Calculated properties

formula & symmetry & system & observed & theory & result \\
\hline
hexagonal ordered In0.5Ga0.5S & P-6m2 & - & - & PET-OMat-S+D3(BJ) (machine-learned potential) & second-order elastic constant C44 15.06 GPa; Hill-averaged Poisson ratio 0.230 \\
rock-salt yttrium monoantimonide & - & at a pressure of 4.5 GPa & YSb (Fm-3m) at ambient pressure: a = 6.165 Å (diffraction), density = 5.97 g/cm³ (298 K) & DFT-PBEsol & lattice constant a 5.995 Å; calculated density 6.495 g cm⁻³; mean nearest-neighbour (NN) spacing 2.997 Å; shortest Y–neighbor distance in the first coordination shell 2.997 Å; maximum first-shell Y–neighbour separation r_max 2.997 Å; change in cell volume -5.933 % \\
SnSiO4 & Cmmm & +0.75% biaxial strain in the (001) plane & - & DFT (LDA) & calculated band gap E_g 1.60 eV \\
GeTiCSn & P3m1 & - & - & PET-OMat-S (machine-learned potential) & volume 19.0 Å3/atom \\